1. AgCd2GaSe4 in I-42m: r²SCAN mean atomic volume 26.8 Å³ per atom
2. Ru3Zn in I4/mmm: HISS+SOC mean atomic volume 13.2 Å³ per atom
3. GaBPSb in I2<sub>1</sub>2<sub>1</sub>2<sub>1</sub>: MS-PBEl mean atomic volume 19.1 Å³ per atom
4. Cr<sub>2</sub>HfSiC<sub>4</sub> in P3m1: AM05 mean atomic volume 11.3 Å³ per atom
5. SrS<sub>2</sub> in C2/c: DFT-LDA mean atomic volume 23.6 Å³ per atom
6. CdZn<sub>5</sub>MgS<sub>7</sub> in Cm: r²SCAN mean atomic volume 20.7 Å³ per atom
7. RbHS in Cmcm: r2SCAN+D3(BJ)-ATM mean atomic volume 25.3 Å³ per atom
8. half-Heusler CuMgSb in F-43m: GGA-PBEsol mean atomic volume 19.5 Å³ per atom [expt.: volume = 19.55 Å³/atom (diffraction)]
9. CdZn<sub>2</sub>Pt<sub>6</sub>Rh<sub>3</sub> in C2/m: r²SCAN mean atomic volume 14.8 Å³ per atom
10. MnIrCaSi<sub>2</sub> in I-4m2: GGA-PBEsol mean atomic volume 16.1 Å³ per atom
11. orthorhombic CdP<sub>2</sub>: r²SCAN mean atomic volume 23.4 Å³ per atom [expt.: volume = 23.07 Å³/atom (diffraction)]
12. CuTa<sub>8</sub> in I4/mmm: r2SCAN+D3(BJ)-ATM+SOC mean atomic volume 17.3 Å³ per atom